DFT results

When NiBF5 (P4/n) is calculated with r2SCAN meta-GGA, the largest local spin magnetic moment μ_spin is 1.780 μ_B.
We ran r2SCAN meta-GGA on Li2CdCoF7 (Ima2) and found that its largest local spin magnetic moment μ_spin is 3.240 μ_B.
When CoNi2Ti2As4 (Cmce) is calculated with DFT (PBE), the largest local spin magnetic moment μ_spin is 0.000 μ_B.
We ran DFT (PBEsol) on NaV2O5 (Pmmn) (at 6 GPa) and found that its largest local spin magnetic moment μ_spin is 0.074 μ_B.
When β-chromium orthophosphate (Cmcm) is calculated with r2SCAN meta-GGA (remark: not the ground state), the largest local spin magnetic moment μ_spin is 2.862 μ_B. As measured, CrPO4 (Cmcm) has an ordered moment of 2.5 μB (β, CrVO4 type, for Cr, neutron diffraction).
When Rb4VO4 (P-1) is calculated with r2SCAN meta-GGA, the largest local spin magnetic moment μ_spin is 0.890 μ_B.
When MoReTe4 (P-6m2) (at 3 GPa) is calculated with r2SCAN+rVV10 (remark: doubtful), the largest local spin magnetic moment μ_spin is 0.999 μ_B.
We ran r2SCAN meta-GGA on Pb2FeTaO6 (lead ferrotantalate) (Fm-3m) (at 4 GPa) and found that its largest local spin magnetic moment μ_spin is 4.143 μ_B. When Pb2FeTaO6 (alloy, R3m) at ambient pressure is measured, the ordered moment is 3.08 μB (for Fe, 10 K, neutron powder diffraction).
We ran r2SCAN meta-GGA on Rb2CaNiF6 (R-3m) and found that its largest local spin magnetic moment μ_spin is 1.780 μ_B.
When grattarolaite (Fe3PO7) is calculated with HSEsol (remark: not the ground state), the largest local spin magnetic moment μ_spin is 3.946 μ_B. Measurements on it find an ordered moment of 4.14 μB (rhombohedral, for Fe, neutron powder diffraction).
We ran DFT (PBE) on TiBrCl (F-43m) and found that its largest local spin magnetic moment μ_spin is 1.636 μ_B and its energy difference ΔE with respect to the P4/nmm ordered configuration is -4.489 meV/atom.
We ran HSE06 hybrid DFT on tetragonal perovskite PbVO3 and found that its largest local spin magnetic moment μ_spin is 0.718 μ_B.